First-principles data

PBEsol run on Au2HgSiTe4 (I-42m) (remark: without LO-TO splitting) finished: highest-frequency Γ mode without LO–TO splitting = 324 cm-1
r2SCAN run on KIrIn (F-43m) finished: DOS near EF (about ±0.2 eV) = 0.784 states/eV per atom, average band velocity magnitude at EF = 3.215 10⁵ m/s
r2SCAN+rVV10 run on BeSO4 (F-43m) finished: CBM effective mass = 0.69 m₀
GW (G₀W₀@PBE) run on Mo2SSe2Te (P3m1), (0001) in-plane biaxial strain of +0.8% finished: calculated electronic band gap = 0.72 eV
PBEsol run on Ru2IrNiSi8 (P2/m), (001) in-plane biaxial strain of +0.5% finished: volume = 14.5 Å³/atom
r2SCAN+rVV10 run on HfZrS2Se2 (P-3m1) (remark: without LO-TO splitting) finished: highest-frequency Γ mode without LO–TO splitting = 333 cm-1
r2SCAN run on CaPbHfTiO6 (Pm), P = 6 GPa finished: calculated lowest direct band-gap energy E_dir = 3.145 eV
PBEsol run on CsCl-type AgGd (remark: doubtful) finished: DOS near EF (about ±0.2 eV) = 1.087 states/eV per atom, electron spin polarization in an energy window around EF = -14.12 %
LDA run on Co (Fm-3m), +0.5% uniaxial strain parallel to [111] finished: DOS near EF (about ±0.2 eV) = 1.285 states/eV per atom, average band velocity magnitude at EF = 3.421 10⁵ m/s, electron spin polarization in an energy window around EF = -49.66 %, largest single-site spin moment (m_max) = 1.491 μ_B, E_strained − E_unstrained = 0.400 meV/atom, uniaxial stress σ (positive in tension) = 2.348 GPa; vs experiment: Co (cubic close-packed (fcc), nanocrystalline, Fm-3m): ordered moment = 1.8 μB (film, 21.6 nm, for Co, 300 K, SQUID magnetometry)
optB88-vdW run on LiScS2 (R3m) finished: calculated electronic band gap = 1.86 eV
PBEsol run on HfMo3N4 (P2/m), (001) in-plane biaxial strain of -3% finished: DOS near EF (about ±0.2 eV) = 0.422 states/eV per atom
PET-OMat-S (machine-learned potential) run on CdMgHg2STe3 (Amm2) finished: volume = 33.3 Å³/atom
PBE run on InSb (Pmmn), (100) in-plane biaxial strain of +0.5% finished: DOS near EF (about ±0.2 eV) = 0.630 states/eV per atom, average band velocity magnitude at EF = 7.892 10⁵ m/s, E_strained − E_unstrained = 0.410 meV/atom, direction-averaged in-plane stress σip (positive for tension) = 0.243 GPa
PET-OMAD-S (machine-learned potential) run on HfZrNb2W2 (Pmma) finished: softest optical mode frequency at q = 0 (negative if unstable) = 84.02 cm-1
PET-OMat-S (machine-learned potential) run on MnFeNi2 (Pmmm) finished: isotropic shear modulus μ (Hill approximation) = 59.55 GPa, Hill Young's modulus EH = 154.6 GPa, Poisson's ratio (Voigt–Reuss–Hill average) = 0.298, vL (polycrystal) = 5.056 km s⁻¹, vt (polycrystal) = 2.714 km s⁻¹, Debye temperature (elastic) = 397.2 K
LDA run on SrGa2Se4 (Cccm), (010) in-plane biaxial strain of -1.2% finished: calculated lowest direct band-gap energy E_dir = 1.897 eV
WC run on LaScAl2O6 (R32) finished: orientationally averaged effective hole mass (harmonic average) = 0.984 m₀
PBE run on SnSi4C2Ge3 (Cm), -1% uniaxial strain parallel to [001] finished: d_max from Sn to its first coordination shell = 2.247 Å, average lateral strain = 0.197 %
GLLB-SC run on Cu2InAlSe4 (P-3m1), +1.5% uniaxial strain along [11-20] finished: CBM effective mass = 0.16 m₀
PBE run on Mg4OsN4 (P-43m) (remark: doubtful: it includes the strain energy of another functional's geometry) finished: ΔEf = 0.15 eV/atom
WC run on TaNbP2 (Pmmn) finished: calculated electronic band gap = 0.00 eV
r2SCAN run on SiC (Cm) (remark: doubtful: it includes the strain energy of another functional's geometry) finished: ΔEf = 0.47 eV/atom; vs experiment: SiC (phase not stated): formation enthalpy = -65.3 kJ/mol (298 K, marked uncertain)
PBEsol+D3 run on WZ GaAs, (0001) in-plane biaxial strain of +3% finished: softest optical mode frequency at q = 0 (negative if unstable) = 50.70 cm-1
r2SCAN+rVV10 run on Ba2AlTaO6 (Fm-3m) finished: volume = 12.6 Å³/atom